Computed values

| formula | symmetry | system | experimental value | method | remark | bulk modulus [GPa] |
|---|---|---|---|---|---|---|
| SeTe5Zn6 | #12 | - | - | PBEsol | - | 65 |
| SrRh2O6 | P-31m | - | - | MACE-MPA-0 (machine-learned potential) | - | 81 |
| CaIn6Ni2Pd2 | #38 | - | - | PET-OMat-S (machine-learned potential) | - | 78 |
| Ni5Au | P4/mmm | - | - | r²SCAN | - | 200 |
| zirconium monoboride (ZrB) | #62 | - | - | r²SCAN | - | 177 |
| La3Ru2Zn4 | #12 | - | - | r²SCAN | - | 65 |
| Au4CoCu5 | #156 | - | - | PET-OMat-S (machine-learned potential) | - | 136 |
| BaGe3S4 | #65 | - | - | PBEsol | - | 63 |
| Sn2SiSSe5 | P3m1 | on the lattice of Sn2GeSSe5 | - | rVV10 | - | 33 |
| NaH | Fm-3m | - | bulk modulus = 19 GPa (NaCl) | PET-OMat-S (machine-learned potential) | - | 27 |
| MgRh2Si2Y | #164 | - | - | MACE-MPA-0 (machine-learned potential) | - | 114 |
| Be4FeSn | #216 | - | - | AM05 | - | 156 |
| SiGe | P-6m2 | - | - | MACE-MPA-0 (machine-learned potential) | - | 82 |
| Br6Li2Sn | #162 | - | - | vdW-DF | - | 12 |
| NaCuI6 | P-1 | on the lattice of NaAuI6 | - | r²SCAN | - | 5 |
| ordered Sr0.5Ca0.5Cu2O3 | #11 | - | - | PBEsol | - | 61 |
| PtSTe | #216 | - | - | r²SCAN | - | 51 |
| PtY2Zn | #123 | - | - | WC | - | 92 |
| CoNi2Ti | #123 | - | - | r²SCAN | - | 205 |
| Br6PdSr | #148 | - | - | PBEsol | - | 27 |
| 2H-niobium(IV) sulfide | - | 2H (trigonal prismatic) before optimization | NbS2 (3-layer polytype, R3m): bulk modulus = 57 GPa (powder X-ray diffraction in a diamond anvil cell to 14 GPa) | r2SCAN+D3(BJ) | - | 53 |
| CsRbOsO4 | I-4 | - | - | r²SCAN | - | 16 |
| InPd5Zr | #123 | - | - | MACE-MPA-0 (machine-learned potential) | - | 117 |
| CoMn2O6Ti | #146 | - | - | PBEsol | doubtful: differences from other cells or methods may come from unequal k-meshes, smearings or other settings | 129 |